Calculated properties

PBEsol0 predicts that O2Zr in P4_2/nmc, no. 137 (+3% shear strain between [100] and [001]) has a calculated E_g^dir of 6.500 eV. In experiments on O2Zr (tetragonal, P42/nmc), the smallest direct gap is 5.87 eV (film, nanostructure, 5 nm layers in Al2O3 nanolaminate, Al2O3 absorption subtracted, optical transmission and reflection).
MACE-MPA-0+D3(BJ) (machine-learned potential) gives AlCl3 in R-3, no. 148 (at 3 GPa) a cell volume per atom of 20.3 Å3/atom. When AlCl3 (C2/m) at ambient pressure is measured, the volume is 22.09 Å³/atom (diffraction).
HSE06 predicts that pyrite-type PtSb2 in Pa-3, no. 205 has a cell volume per atom of 22.5 Å3/atom. Experiment gives it a volume of 22.28 Å³/atom (diffraction).
LDA predicts that CuGe2Sb3 in Imm2, no. 44 has a cell volume per atom of 27.3 Å3/atom.
PBEsol predicts that As2CaLaZn2 in P-3m1, no. 164 (remark: without LO-TO splitting) has a highest phonon wavenumber at q = 0 (without LO–TO splitting) of 228 cm⁻¹.
r²SCAN gives Au7RhTi4 in C2/m, no. 12 a cell volume per atom of 16.7 Å3/atom.
PBEsol gives Bi2S3 in P2_1/m, no. 11 a calculated E_g^dir of 1.162 eV. Experiment gives Bi2S3 (Pnma) a smallest direct gap of 1.7 eV (electrodeposited film).
PBEsol predicts that ScTaN2 in P63/mmc has an E_f of -1.84 eV per atom.
r²SCAN gives CaCsI3 in Cmcm, no. 63 a calculated bandgap of 3.97 eV.
SG4 gives InGa2Te2 in R3m a cell volume per atom of 25.3 Å3/atom.
r²SCAN gives AlW2 in I4/mcm, no. 140 a D_calc of 14.31 g/cm3, an average nearest-neighbour interatomic distance of 2.569 Å, a cell parameter a of 6.065 Å, a c-axis length of 4.982 Å and a mean distance between the tungsten site and the 5 closest atoms of 2.621 Å.
PBEsol predicts that Ca2PPt in Amm2, no. 38 has a lowest optical phonon frequency at Γ (imaginary shown as negative) of 81.12 cm⁻¹, an electron-phonon coupling strength λ of 0.493 and an electron mean free path at 300 K of 4.176 nm.
PBEsol gives Cl4Cs2RbTl in I4/mmm, no. 139 (-1% uniaxial strain along [001]) (remark: without LO-TO splitting) a highest phonon wavenumber at q = 0 (without LO–TO splitting) of 147 cm⁻¹.
optB88-vdW predicts that Ag3Sn in Pm-3m, no. 221 has an average DOS within approximately ±0.4 eV of the Fermi level of 0.327 states/eV per atom.
HSE06 gives B2NRh2Sr in I4/mmm, no. 139 (at 5 GPa) a lowest optical phonon frequency at Γ (imaginary shown as negative) of 132.1 cm⁻¹.
HSE06 predicts that OSb2Sr4 in I4mm, no. 107 has a calculated E_g^dir of 1.722 eV.
PBEsol gives O6SbScZn2 in R3, no. 146 a Θ_D (elastic) of 541.5 K.
MACE-MPA-0 (machine-learned potential) gives Ag2NiSi in P6_3/mmc, no. 194 a cell volume per atom of 15.8 Å3/atom.
r²SCAN predicts that FeMg2 in Cmcm, no. 63 has a lowest optical phonon frequency at Γ (imaginary shown as negative) of 48.47 cm⁻¹.
HSE06 gives AsCo5 in Cmmm, no. 65 (remark: doubtful: the cell isn't fully relaxed) a cell volume per atom of 12.8 Å3/atom.
PBEsol gives Ag2BaS3SeSi in Cm, no. 8 (remark: doubtful) an orientationally averaged electronic relative permittivity ε_r,∞ of 7.037 and a mean long-wavelength refractive index of 2.653.
PBEsol predicts that Al2BInN4 in P-42m, no. 111 (+2.4% uniaxial strain along [001]) has a cell volume per atom of 10.3 Å3/atom.
r²SCAN gives zinc-blende CoN (-1.5% uniaxial strain along [110]) a lowest optical phonon frequency at Γ (imaginary shown as negative) of 638.3 cm⁻¹.
LDA gives ClCsF2 in Pnnm, no. 58 an E_f of -1.94 eV per atom.